With r2SCAN, we obtain for Hf4Mo2CN5 (space group P-3m1) a formation energy of -1.2 eV/atom.
With CHGNet 0.3.0 (machine-learned potential), we obtain for a sheet of InSe (remark: without LO-TO splitting) a highest zone-center phonon of 166 cm-1.
With PBE+D3(BJ), we obtain for GaAlNP (space group No. 25) a volume of 15 Å³/atom.
With r2SCAN+rVV10, we obtain for InTl4AlSb6 (space group Cm) (remark: doubtful: it includes the strain energy of another functional's geometry) a formation energy of 0.0 eV/atom.
Calculations on Ge$_{2}$N$_{2}$O (space group No. 36) (uniaxial strain ε = -1.5% along [001]) with r2SCAN yield a longest distance from N to its first shell of neighbours of 1.832 Å and a mean transverse strain of 0.162 %.
Calculations on La$_{4}$LuSc$_{3}$O$_{12}$ (space group No. 2) (sheared by +3% between the [010] and [100] axes) with PET-MAD-S 1.6+D3(BJ) (machine-learned potential) yield an energy relative to the unstrained cell of 3.095 meV/atom and a shear stress of 2.443 GPa.
With GFN1-xTB (tight binding), we obtain for SnSiGe$_{2}$ (space group No. 156) (under biaxial strain of +1% in the (0001) plane) a volume of 26 Å³/atom.
With MACE-MPA-0+D3(BJ) (machine-learned potential), we obtain for ScLuO3 (space group C2/m) a lowest optical phonon at the zone centre (negative if imaginary) of 93.02 cm⁻¹.
Calculations on W$_{2}$NbCrN$_{4}$ (space group No. 156) (under biaxial strain of +2% in the (0001) plane) with r2SCAN (remark: doubtful) yield an energy relative to the unstrained cell of 17.48 meV/atom.
With LDA, we obtain for rutile SnO$_{2}$ (uniaxial strain ε = -2% along [001]) a volume of 12 Å³/atom. As measured, unstrained SnO2 (P42/mnm) has a volume of 11.91 Å³/atom (diffraction).
Calculations on Ge$_{2}$Sb$_{2}$S$_{5}$ (space group No. 8) (biaxially strained by +2% in the (001) plane, cell otherwise fixed) with PBEsol yield an energy relative to the unstrained cell of 5.809 meV/atom and a mean in-plane stress, positive in tension of 2.086 GPa.
Calculations on half-Heusler ScNiBi (space group No. 216) with SevenNet-0 (machine-learned potential) (remark: without LO-TO splitting) yield a highest zone-center phonon of 183 cm-1.